DFT results

With r2SCAN meta-GGA, we obtain for MnIr2Al4 [R-3m] a volume per atom of 15 A^3/atom.
With r2SCAN meta-GGA, we obtain for a K2N2Si(110) slab [Ibam, no. 72] a work function φ of 1.6 eV.
With RPBE, we obtain for Hf4NiRh [F-43m, no. 216] (compare: elements) a volume V from the Hammer–Hansen–Nørskov functional (RPBE) of 19.34 A^3/atom and a RPBE formation energy of -0.461 eV/atom.
With r2SCAN meta-GGA, we obtain for O13Ti8 [R-3, no. 148] a ΔG(*OH) of -0.55 eV.
With r2SCAN meta-GGA, we obtain for Ge3La3Ru [Cmcm, no. 63] an enthalpy of formation of -0.8 eV/atom.
With r2SCAN meta-GGA, we obtain for Be2GeO7Y2 [P-421m, no. 113] a calculated E_gap of 5.4 eV.
With r2SCAN+rVV10, we obtain for the (100) surface of AuO [C2/m] a surface energy σ of 0.3 J m⁻².
Calculations on Hf2PdSb3 [P-4m2, no. 115] with DFT (PBEsol) yield a volume per atom of 21 A^3/atom.
With r2SCAN meta-GGA, we obtain for a BF4Ga(110) slab [I-42m, no. 121] a surface energy σ of 0.0 J m⁻².
With r2SCAN meta-GGA, we obtain for Mn4O9Ta2 [P-3c1, no. 165] a magnetic moment of 0.0 μB per atom.
Calculations on gray As [R-3m] with optB86b-vdW yield a magnetic moment of 0.0 μB per atom.
Calculations on B2BaO7Sb2 [R32, no. 155] with r2SCAN+rVV10 yield a volume per atom of 14 A^3/atom.
With r2SCAN+rVV10, we obtain for PdTi3Zn2 [P4mm, no. 99] a rigidity modulus of 63 GPa and a modulus of elasticity in tension of 165 GPa.
With r2SCAN meta-GGA, we obtain for a Ba8Bi8CdIn8O48Sr7(10-1) slab [P1, no. 1] (remark: may be polar) a surface energy σ of 1.1 J m⁻².
Calculations on Zn at infinite dilution in Ni7PdSi8 [P-1, no. 2] with r2SCAN meta-GGA yield a solution energy of Zn relative to its pure element of 0.14 eV, a heat of solution of zinc at its solubility limit of 0.37 eV and a change in crystal volume on incorporating a single zinc impurity of 0.8 Å3.
Calculations on CuIr3 [R-3m, no. 166] with r2SCAN meta-GGA yield a signed spin polarisation of the current (majority +, minority −) of 0.00 %, a lowest Drude plasma frequency in any crystal direction of 6.14 eV, a maximum plasma frequency over all directions of 8.25 eV, a resistivity–mean free path product of 5.9 10⁻¹⁶ Ω m², a product of bulk resistivity and mean free path along the most favourable axis of 5.1 10⁻¹⁶ Ω m² and a resistivity–mean free path product along the least favorable axis of 9.0 10⁻¹⁶ Ω m².
Calculations on the (102) surface of BaLa2Te4 [Pnma] with r2SCAN meta-GGA yield a surface energy σ of 0.5 J m⁻².
Calculations on Co2In4Sc5 [Pbam, no. 55] with r2SCAN meta-GGA yield an elongation of the equilibrium crystal habit of 1.04, a flatness of the Wulff construction of 1.024, a fraction of the Wulff shape covered by the predominant {hkl} family of 16 %, a mean specific surface energy of the Wulff polyhedron of 1.34 J m⁻², a formation energy of a 5 nm nanoparticle of -0.280 eV/atom and a sphericity (Wulff construction) of 0.96.
Calculations on HfLi4Te4 [I-42m, no. 121] with HSE06 hybrid DFT yield a calculated min. direct gap of 3.30 eV and a bandgap calculated with spin–orbit coupling (SOC) of 2.69 eV.
Calculations on GeTe3Zr3 [R3m, no. 160] with r2SCAN+rVV10 yield a volume per atom of 26 A^3/atom.
Calculations on a Ni2Sn(0001) slab [P63/mmc, no. 194] (without spin polarization) with r2SCAN+rVV10 (remark: perhaps lowered by a distortion) yield a surface energy σ of 1.4 J m⁻².
Calculations on a BiHgSb(11-20) slab [P3m1, no. 156] with r2SCAN meta-GGA yield a surface energy σ of 0.3 J m⁻².
With HSE06 hybrid DFT, we obtain for Li2CdGeO4 [Pmn21] a volume per atom of 12 A^3/atom. Experiment gives it a volume of 11.65 Å³/atom (diffraction).
With r2SCAN meta-GGA, we obtain for Ba4OZn [Cmcm, no. 63] a calculated density of 3.89 g cm⁻³, an energy above the lowest-energy combination of other phases of 48 meV per atom, an atomization energy per atom of 3.03 eV/atom and a total density of states (TDOS) at E_F of 0.57 per eV per atom.